Computed values

crystal  space group  case  method  remark  result  lab value
ZnAl2O4 spinel  Fd-3m  -  r2SCAN+rVV10  -  cell volume per atom 9 Å^3/atom  volume 9.44 Å³/atom (diffraction)
BaPd2As2  I4/mmm  (114) surface  r2SCAN meta-GGA  -  specific surface energy 0.7 J/m^2  -
4H-SiC crystal grown at 1200 °C (anion share 1) with Al incorporated at 10^18.35 cm⁻³  -  -  HSE06 with charged-cell correction  -  acceptor transition level relative to the VBM 0.213 eV  -
Si:B (N_B = 10^19.63 cm⁻³, T_growth = 900 °C)  -  -  Ours   (r2SCAN)  an upper limit  log10 of the compensating charge concentration in cm⁻³ 12  -
NaIn2Cl3  Cmmm, #65  -  r2SCAN+rVV10  -  cell volume per atom 27 Å^3/atom  -
Cu Σ5(310) with B  -  -  Ours   (PBE)  -  grain-boundary energy γGB -0.072 J/m^2; ideal work of adhesion 2.96 J/m^2; segregation energy of the least favorably bound solute -1.25 eV; dilation perpendicular to the boundary plane 0.480 Å  -
LiMgCl3(0001) slab  P-31m, #162  atoms: as cut  HSE06, with the vacuum from r2SCAN+rVV10  -  IP (HSE06) 8.43 eV; E_vac − EC (HSE06) 1.69 eV  -
Sm6Cu16Al7  Fm-3m  -  r2SCAN meta-GGA  -  cell volume per atom 16 Å^3/atom  -
ZnInF3  Pm-3m, #221  -  the study of doping limits (r2SCAN, against HSE06's band edges)  -  p-type pinning level E_pin − E_VBM 1.63 eV; EC − EF at the n-type doping limit 1.80 eV  -
Ge:Ga (N_Ga = 10^20 cm⁻³, T_growth = 900 °C)  -  -  HSE (25% exact exchange in Si, 33% in Ge) defect energies with mass action  -  log10 hole carrier concentration (cm-3) 20.00; thermodynamic supersaturation -0.511 eV  -
Cs3B2C6  R-3m  -  r2SCAN+rVV10  -  calculated density 2.26 g/cm3; energy of cohesion 5.65 eV per atom; density of states at the Fermi level 0.36 per eV per atom  -
SnSiS4(001) slab  C2/m, #12  -  r2SCAN+rVV10  -  specific surface energy 0.1 J/m^2  -
MnBrCl  Pmm2, #25  -  r2SCAN+rVV10  -  calculated direct band gap 3.74 eV  -
Ac2PtGe  Amm2, #38  -  r2SCAN meta-GGA  -  calculated density 10.24 g/cm3; energy above the convex hull of competing phases 58 meV/atom; energy of cohesion 5.17 eV per atom; density of states at the Fermi level 0.39 per eV per atom  -
Nb-doped WS2 (10^20.4 cm⁻³) grown at 1000 °C with an anion share of 1  -  -  VASP (PBEsol with hybrid band edges)  in holes, at the solubility limit  log₁₀ of the upper limit on doping in cm⁻³ 19.88  -
Sr3V2O8  R-3m  -  r2SCAN meta-GGA  -  calculated density 4.48 g/cm3; energy above the convex hull of competing phases -90 meV/atom; energy of cohesion 6.01 eV per atom  -
tetragonal scheelite BiVO4  I41/a, #88  -  r2SCAN meta-GGA  -  cell volume per atom 13 Å^3/atom  BiVO4 (Pbcn): volume 13.51 Å³/atom (diffraction)
TaC on 1.2 nm HfO2 and 0.4 nm SiO2, cap plane with 1 Ti, oxygen plane with 3 C  -  -  Ours   (LDA)  -  Vth 0.550 V; channel sheet charge density 3.43 10¹²/cm²; effective workfunction 4.73 eV; ideal work of adhesion 8.31 J/m^2  -
Sc2Ti8As11  P-6m2, #187  -  r2SCAN meta-GGA  -  ΔEf -1.1 eV per atom  -
Lu5Rh3(10-10) slab  P63/mcm, #193  -  DFT (PBE)  -  specific surface energy 1.2 J/m^2  -
Bi(IO3)2Cl  P-3, #147  -  HSE06 hybrid DFT  -  calculated direct band gap 3.68 eV  -
Li2Al2TeO7  R32, #155  -  r2SCAN+rVV10  -  ΔEf -2.2 eV per atom  -
Be2(BO3)(OH)  P21, #4  -  r2SCAN+rVV10  -  magnetic moment 0.0 Bohr magnetons per atom  -
Rb2NiF6  Fm-3m  -  r2SCAN meta-GGA  -  cell volume per atom 16 Å^3/atom  volume 16.83 Å³/atom (diffraction)
CdRh2S4  Fd-3m, #227  -  r2SCAN+rVV10  -  cell volume per atom 19 Å^3/atom  -
PdCu2(01-11) slab  P-3m1, #164  -  DFT (PBE)  -  specific surface energy 1.2 J/m^2  -
Ag2PdO2  Immm, #71  -  r2SCAN+rVV10  -  calculated density 8.81 g/cm3; energy above the convex hull of competing phases 29 meV/atom; energy of cohesion 3.64 eV per atom  -
K2ZrO3  Cmcm, #63  -  r2SCAN meta-GGA  -  calculated density 3.35 g/cm3; energy above the convex hull of competing phases 6 meV/atom; energy of cohesion 5.33 eV per atom  K2ZrO3 (Pnma): density 3.3 g/cm³ (single crystal, X-ray density, X-ray diffraction)
AsClF4  Imm2, #44  -  r2SCAN+rVV10  -  calculated energy band gap 4.5 eV  -
HfOSe  P4/nmm, #129  -  HSE06 hybrid DFT  -  calculated direct band gap 1.68 eV  -
CsPbZrF7  C2/m, #12  -  r2SCAN meta-GGA  -  cell volume per atom 19 Å^3/atom  -
LaOsIrP2(112) slab  P4/nmm, #129  -  PET-MAD  -  MLIP molecular adsorption energy of N2 (MLIP-relaxed structures) -0.65 eV  -